{"compound": "MnCdO2", "space_group": "#160", "system": "constrained to the CdZnO2 lattice", "method": "DFT (PBE)", "mean nearest-neighbour (NN) spacing [Å]": 2.054, "average of the 4 shortest interatomic distances from the Mn site [Å]": 2.034}
{"compound": "CuPt-ordered InP0.5As0.5", "system": "biaxial ε_∥ = +2%, (0001) plane", "method": "GW (G0W0@PBEsol)", "remark": "doubtful: the gap is so narrow that the bands may be crossed or inverted", "computed band-gap energy [eV]": 0.05}
{"compound": "BeNi", "space_group": "Pm-3m", "method": "DFT (PBE)", "remark": "without LO-TO splitting", "highest phonon wavenumber at q = 0 (without LO–TO splitting) [cm-1]": 478}
{"compound": "Na2Sb2TeSe3", "space_group": "#6", "system": "biaxial ε_∥ = -1%, (001) plane", "method": "mBJ", "computed band-gap energy [eV]": 1.24}
{"compound": "Cs2Nb2I3Br3", "space_group": "Amm2", "method": "DFT-LDA", "remark": "doubtful", "⟨ε_∞⟩": 5.860}
{"compound": "ordered Hf0.25Zr0.75S2", "space_group": "#115", "system": "at a pressure of 1.5 GPa", "method": "DFT (PBEsol)", "cell volume per atom [A^3/atom]": 19.7}
{"compound": "SiO2", "space_group": "#1", "method": "non-SCC DFTB (tight binding)", "cell volume per atom [A^3/atom]": 16.2, "experiment": "volume = 14.74 Å³/atom (diffraction)"}
{"compound": "Pd2Ru3Ge2Si3", "space_group": "#65", "system": "at a pressure of 3 GPa", "method": "DFT (PBEsol)", "remark": "doubtful", "N(E) within ~0.2 eV of E_F [states/eV per atom]": 0.306}
{"compound": "Cu3Pt", "space_group": "#221", "method": "PW91", "lowest zone-centre optic mode frequency (negative when imaginary) [cm-1]": 122.1}
{"compound": "AlInTe3", "space_group": "#194", "method": "PET-OMat-S (machine-learned potential)", "E_f [eV per atom]": -0.20}
{"compound": "CrRe2", "space_group": "#164", "system": "biaxial ε_∥ = +1.2%, (10-10) plane", "method": "DFT-LDA", "N(E) within ~0.2 eV of E_F [states/eV per atom]": 1.069, "elastic strain energy [meV/atom]": 6.611, "average in-plane stress (tensile positive) [GPa]": 6.556}
{"compound": "ordered Cd0.25Zn0.75S", "space_group": "#6", "method": "MACE-MPA-0 (machine-learned potential)", "cell volume per atom [A^3/atom]": 21.6}
{"compound": "delta-AuSn", "space_group": "P63/mmc", "method": "r2SCAN meta-GGA", "E_f [eV per atom]": -0.15, "experiment": "formation enthalpy = -30.5 kJ/mol (at 273 K, by metal solution calorimetry)"}
{"compound": "NbSiC2", "space_group": "P63mc", "method": "DFT (PBEsol)", "cell volume per atom [A^3/atom]": 12.2}
{"compound": "GaAlY2O6", "space_group": "#146", "system": "constrained to the Sc2AlGaO6 lattice", "method": "DFT (PBEsol)", "computed smallest valence-to-conduction band gap at the same k-point [eV]": 5.652}
{"compound": "B6N5As", "space_group": "R32", "method": "rVV10", "E_f [eV per atom]": -0.69}